Computed values

When monoclinic Ti2Nb4N3Cl5F (space group Cm) is calculated with r²SCAN+D4, the crystal density is 4.81 g/cm³, the signed distance to the hull of all other phases (positive above) is 118 meV per atom and the N(EF) is 0.34 per eV per atom.
When a (114)-oriented surface of monoclinic Ca4ScGaAl2O10 (space group P21/c) is calculated with r2SCAN meta-GGA, the E_surf is 1.45 J/m².
When monoclinic NaCa14Ru(O2)16 (space group C2/m) is calculated with r2SCAN meta-GGA, the modulus of rigidity (G) is 40 GPa and the elastic modulus (E) is 104 GPa.
When trigonal Ca2HfP2Se (space group P-3m1) is calculated with rev-vdW-DF2, the formation energy from the elements is -1.55 eV atom⁻¹.
We ran r2SCAN meta-GGA on a (001)-oriented surface of orthorhombic Mg2Ta2Mo3N8 (space group Cmcm) (remark: may be polar) and found that its E_surf is 2.71 J/m².
When the (0001) surface of Sc6WO12 (space group R-3) is calculated with r2SCAN meta-GGA, the valence band maximum below the vacuum level is 7.06 eV.
When Ti7Rh10Ga3 (space group Cm) is calculated with r2SCAN meta-GGA, the crystal density is 9.13 g/cm³, the crystal binding energy relative to isolated atoms is 5.64 eV atom⁻¹ and the N(EF) is 0.652 per eV per atom.
We ran r²SCAN+rVV10 on LiNiCuSn (space group F-43m) and found that its magnetic moment is 0.00 μB per atom.
When cubic Ba3Ir4Zn4 (space group I-43m) is calculated with r2SCAN meta-GGA, the V/N is 22.4 Å^3/atom.
We ran r²SCAN+rVV10 on orthorhombic Hg4Cd5Se4S5 (space group C222) and found that its V/N is 26.7 Å^3/atom.
We ran HSE06 hybrid DFT on triclinic Zn4GaAl5S12 (space group P1) and found that its V/N is 21.8 Å^3/atom.
When monoclinic Hf2Te (space group C2/m) is calculated with r2SCAN meta-GGA, the formation energy from the elements is -0.56 eV atom⁻¹.
When a (100)-oriented surface of monoclinic AgGa11O12F12 (space group C2) is calculated with HSE06, as a correction to r²SCAN+rVV10, the IP (HSE06) is 9.61 eV and the HSE06 electron affinity is 7.18 eV.
We ran r2SCAN meta-GGA on interstitial H in Co5Ge (space group P4/mmm) and found that its H binding energy (one added atom) is -0.35 eV, its effective volume of one added hydrogen atom is -0.9 Å^3, its change in total magnetization of the cell upon insertion of one H atom is -1.95 Bohr magnetons and its net magnetic moment reduction caused by one added H atom is 1.95 Bohr magnetons.
We ran r2SCAN meta-GGA on orthorhombic Os2Si3 (space group Pbcn) and found that its calculated Eg is 0.96 eV. In experiments on it, the band gap is 2.3 eV (Ru2Si3 type, orthorhombic, 300 K, direct).
When orthorhombic Al3AsP2 (space group Cmc21) is calculated with HSE06 hybrid DFT, the calculated Eg (direct) is 2.90 eV and the calculated Eg^SOC is 2.52 eV.
We ran r²SCAN+rVV10 on monoclinic As2P2S7 (space group P21/c) and found that its V/N is 24.8 Å^3/atom. Experimentally, it has a volume of 25.00 Å³/atom (diffraction).
We ran HSE06 hybrid DFT on tetragonal CaMgAlPN4 (space group I-4) and found that its calculated Eg is 5.17 eV.
We ran HSE06 hybrid DFT on orthorhombic Ga4AlN5 (space group Cmc21) and found that its calculated Eg is 3.72 eV. Measurements on Al0.2Ga0.8N (alloy, P63mc) find a band gap of 3.81 eV (film, photoluminescence peak).
We ran r2SCAN meta-GGA on a (110)-oriented surface of cubic IrSnSb (space group F-43m) and found that its E_surf is 0.70 J/m².
We ran HSE06 hybrid DFT on tetragonal Li2BeGeSe4 (space group I-4) and found that its calculated Eg is 2.84 eV.
We ran r2SCAN meta-GGA on SrPdO3 (space group Pbca) and found that its crystal density is 5.91 g/cm³, its signed distance to the hull of all other phases (positive above) is -12 meV per atom and its crystal binding energy relative to isolated atoms is 4.52 eV atom⁻¹.
When tetragonal Cs2Mg8SbAs5 (space group P4/mmm) is calculated with HSE06 hybrid DFT, the calculated Eg^SOC is 1.45 eV.
When AlWO4 (space group C2/m) is calculated with r2SCAN meta-GGA, the formation energy from the elements is -2.72 eV atom⁻¹.
When monoclinic CeTh3O8 (space group C2/m) is calculated with r2SCAN meta-GGA, the bulk modulus B0 is 197 GPa.
When triclinic AgSc23Se24S24 (space group P1) is calculated with r2SCAN meta-GGA, the crystal density is 4.05 g/cm³, the signed distance to the hull of all other phases (positive above) is 90 meV per atom and the crystal binding energy relative to isolated atoms is 4.77 eV atom⁻¹.
We ran HSE06 hybrid DFT on orthorhombic KNaCdTe2 (space group Pnma) and found that its calculated Eg (direct) is 2.10 eV.
When CsKIn2F6 (space group Pc) (gap: HSE06, wavelength: 589, thickness: 500) is calculated with r²SCAN+rVV10, the calculated Kane energy EP of the lowest direct interband transition is 0.00 eV.
We ran r2SCAN meta-GGA on monoclinic SnB3O6 (space group P21/c) and found that its modulus of rigidity (G) is 15 GPa and its elastic modulus (E) is 37 GPa.
We ran r2SCAN meta-GGA on the neutral point defect V_S in trigonal KY2PS2 (space group P-3m1) and found that its total magnetic moment difference (cell with one vacancy minus perfect cell) is 1.05 Bohr magnetons.
When trigonal In2GaTe3 (space group P-3m1) is calculated with r²SCAN+rVV10, the magnetic moment is 0.00 μB per atom.
When a (001)-oriented surface of orthorhombic CuMnS2 (space group Pnma) is calculated with r2SCAN meta-GGA, the E_surf is 0.35 J/m².